- tetragonal calcium copper oxide (CaCu<sub>2</sub>O<sub>2</sub>) [I4<sub>1</sub>/amd], [110] axis strained uniaxially by -1.6%: MACE-MPA-0 (machine-learned potential) V/N 13.5 Å^3/atom
- SnO [Pmn21]: rVV10 V/N 19.7 Å^3/atom; vs measured: SnO (P4/nmm): volume 18.13 Å³/atom (296 K, diffraction)
- monoclinic In<sub>4</sub>SiO<sub>8</sub> [C2/m], at a pressure of 1.5 GPa: MACE-MPA-0 (machine-learned potential) V/N 13.4 Å^3/atom
- trigonal mercury gallium aluminum oxide (Hg<sub>2</sub>GaAlO<sub>4</sub>) [P-3m1]: DFT-PBEsol V/N 12.6 Å^3/atom